Computed values

Crystal  Symmetry  Case  experiment  Theory  Remark  Result
C11H6ClO3P  #2  under 1.5 GPa  -  r2SCAN+D3(BJ)  -  a-axis length 6.652 Å; b lattice parameter 8.129 Å; cell parameter along the c axis 9.720 Å; mass density 1.884 g/cm^3; average nearest-neighbor distance 1.247 Å; minimum distance from O to its nearest neighbors 1.201 Å
MgIn2Se2Te2  C2  -  -  DFT-PBEsol  -  polycrystalline transverse sound velocity 1.652 km/s; elastic Debye temperature θD 173.9 K
ordered InP0.25Sb0.75  #121  -  -  DFT-PBEsol  -  elastic tensor component C44 29.84 GPa; ν_VRH 0.294; empirical Vickers hardness estimate 3.435 GPa; longitudinal sound velocity vl (polycrystalline) 3.752 km/s; polycrystalline transverse sound velocity 2.027 km/s; elastic Debye temperature θD 212.0 K
Ti2CuAl  #47  -  -  EAM (force field)  doubtful: it relaxed to a cell whose proportions differ from the given one's by over 8%  atomic volume 16 Å^3/atom
iron trihydride  #221  -  -  MACE-MPA-0 (machine-learned potential)  -  atomic volume 5 Å^3/atom
ordered TiS0.2Se1.8  #156  -  -  r2SCAN+D3(BJ)  -  mass density 5.050 g/cm^3; average nearest-neighbor distance 2.527 Å; a-axis length 3.519 Å; cell parameter along the c axis 30.11 Å; mean distance d_avg of the 6 nearest atoms from the Ti site 2.532 Å
ZnTl3AsSe4  #1  -  -  PET-MAD-S 1.6+D3(BJ) (machine-learned potential)  -  atomic volume 28 Å^3/atom
Sn13C  I-4m2  -  -  PET-OMat-S (machine-learned potential)  -  frequency of the lowest Γ-point optical mode (negative values denote imaginary frequencies) 27.37 1/cm
B2 IrAl  #221  +3% strain along [110], no Poisson relaxation  -  DFT-HSE06  -  computed VBM–CBM gap 0.0 eV
GeSnSSe3  #8  -  -  r2SCAN+rVV10  -  electron effective mass m* 0.38 mₑ
Fe2MoTe6  #12  -  -  r2SCAN+rVV10  -  mean distance d_avg of the 8 nearest atoms from the Fe site 2.736 Å
WMo3S2Se6  P3m1  -  -  HLE17  -  median of the optical transition energies 3.471 eV
CdAl2O4  P21/m  -  -  DFT-r2SCAN  -  a-axis length 5.569 Å; b lattice parameter 3.716 Å; cell parameter along the c axis 7.020 Å; mass density 5.343 g/cm^3; average nearest-neighbor distance 1.937 Å; angle between the a and c axes of the conventional cell 99.77 deg
Ca2Pd2Ag  #15  -  -  MACE-MPA-0 (machine-learned potential)  without LO-TO splitting  highest optical phonon frequency at Γ 183 1/cm
SnSb2O6  C2/c  -2.4% biaxial strain in the (001) plane, other dimensions held  -  DFT-HSE06  -  computed smallest direct gap 0.496 eV
PdFe2Te4  C2/m  -  -  PBEsol+DMFT  -  computed VBM–CBM gap 0.0 eV
BaYPb  I4/mmm  -  -  DFT-r2SCAN  -  mass density 6.268 g/cm^3; average nearest-neighbor distance 3.434 Å; a-axis length 4.989 Å; cell parameter along the c axis 18.45 Å; mean distance d_avg of the 9 nearest atoms from the Pb site 3.532 Å
W2RuPt  #123  -  -  PET-OMat-S (machine-learned potential)  -  frequency of the lowest Γ-point optical mode (negative values denote imaginary frequencies) 92.33 1/cm
MnPtNiAl  #216  under 4 GPa  -  DFT (LDA)  -  average DOS within approximately ±0.2 eV of the Fermi level 0.624 states/eV per atom; mean Fermi speed 4.527 10⁵ m/s; spin polarization near the Fermi level -29.28 %; largest local magnetic moment (spin contribution) 3.270 μB
Co3Rh2PtNi2  #8  -  -  DFT-HSE06  -  average DOS within approximately ±0.2 eV of the Fermi level 0.387 states/eV per atom; spin polarization near the Fermi level -40.54 %; largest local magnetic moment (spin contribution) 2.268 μB
C12H12N2Te2  #2  under 6 GPa  -  r2SCAN+D3(BJ)  -  electron effective mass m* 0.71 mₑ
BaVSbO6  P312  on the lattice of BaTaSbO6  -  DFT-HSE06  -  computed smallest direct gap 2.826 eV; median of the optical transition energies 7.306 eV
WRh  #38  -  -  DFT-PBEsol  -  mass density 16.34 g/cm^3; average nearest-neighbor distance 2.677 Å; a-axis length 2.732 Å; b lattice parameter 13.45 Å; cell parameter along the c axis 4.757 Å; mean first-shell distance ⟨R⟩ for the W site 2.730 Å
PtTeSe4  C2/m  -  -  r2SCAN+rVV10  -  bulk modulus 35 GPa
Sc2BiSe  #59  -  -  vdW-DF3-opt1  doubtful: it includes the strain energy of another functional's geometry  ΔEf -1.2 eV/atom
MnPt3O8  #166  -  -  rev-vdW-DF2  -  atomic volume 12 Å^3/atom
CsTlNaYCl6  #216  -  -  DFT-r2SCAN  -  mass density 3.663 g/cm^3; average nearest-neighbor distance 2.853 Å; a-axis length 10.63 Å; mean distance d_avg of the 12 nearest atoms from the Tl site 3.757 Å
Fe5BSi2  #140  -  -  DFT-PBEsol  -  atomic volume 10 Å^3/atom
Fe6SnSi  R-3m  -  -  SevenNet-l3i5 (machine-learned potential)  -  bulk modulus 158 GPa
CrSO4  C2/c  -  -  DFT-PBEsol  -  mean distance d_avg of the 4 nearest atoms from the Cr site 1.991 Å
C16H22Br6F2N2Sn  #2  -  volume = 12.91 Å³/atom (296 K, diffraction)  SevenNet-l3i5+D3(BJ) (machine-learned potential)  -  atomic volume 12 Å^3/atom
Bi2Sb4SeTe8  #8  -  -  GW (G₀W₀@r2SCAN)  -  computed VBM–CBM gap 0.6 eV